Calculated properties

Task: estimate the r²SCAN result for the (1 0 0) surface of tetragonal zirconium(IV) oxide (9.1 Å thick film).
Answer: EA 1.98 eV
As measured, ZrO2 (phase not stated) has an electron affinity of 2.5 eV.

Task: estimate the PBEsol+D3 result for the (001) surface of CdSe2O5 (C2/c) (5.2 Å film).
Answer: EA 3.34 eV

Task: estimate the LDA result for the (1 0 0) surface of orthorhombic magnesium germanium nitride (8.3 Å thick film).
Answer: EA 3.73 eV

Q: What does GGA-PBEsol give for the (0 1 0) surface of lead monotelluride (PbTe) (P6_3/mmc, No. 194) (11.6 Å thick film)?
A: The EA is 4.36 eV.
In experiments on PbTe (Fm-3m), the electron affinity is 4.6 eV (photoemission).

Task: estimate the optB86b-vdW result for a sheet of β-GaSe (P63/mmc) (3 layers).
Answer: EA 4.13 eV
As measured, GaSe (phase not stated) has an electron affinity of 3.35 eV.

Q: What does LDA give for the (1 0 0) surface of Sb2BiBrI2 (P2_1, No. 4) (8.7 Å thick film)?
A: The EA is 4.48 eV.

Task: estimate the GGA-PBEsol result for the (0 1 0) surface of Cd3SSeTe (Cm, No. 8) (8.7 Å thick film).
Answer: EA 4.16 eV

Q: What does GGA-PBEsol give for the (1 0 0) surface of In2AlAs3 (I-4m2, No. 119) (6.3 Å thick film)?
A: The EA is 4.76 eV.

Task: estimate the GGA-PBEsol result for neutral V_Te in a sheet of Bi2Te2S (supercell size: 35 atoms).
Answer: EA 4.48 eV

Q: What does r²SCAN give for the (1 1 0) surface of zinc-blende aluminium nitride (6.2 Å thick film)?
A: The EA is 2.90 eV.
In the lab, AlN (wurtzite, P63mc) shows an electron affinity of 1.9 eV (298 K).

Q: What does GGA-PBE give for an atomically thin sheet of GeBi2Te4 (R3m, No. 160) (1L) (remark: doubtful)?
A: The EA is 4.83 eV.

Task: estimate the RPBE+D3 result for the (1 0 0) surface of lithium tetraselenophosphate (Li3PSe4) (I-42m, No. 121) (11.9 Å thick film).
Answer: EA 3.77 eV

Task: estimate the HSE result for the (11-20) surface of Al2NP (P3m1, No. 156) (5.2 Å thick film).
Answer: EA 3.56 eV

Q: What does GGA-PBEsol give for the (1 0 0) surface of TiGeO4 (Pmn2_1, No. 31) (8.7 Å thick film)?
A: The EA is 4.32 eV.

Q: What does GGA-PBE give for the (110) surface of antifluorite Na2Se (Fm-3m) (14.5 Å film)?
A: The EA is 2.67 eV.

Q: What does rVV10 give for the (0 0 1) surface of monoclinic zinc tungsten oxide (10.0 Å thick film)?
A: The EA is 4.56 eV.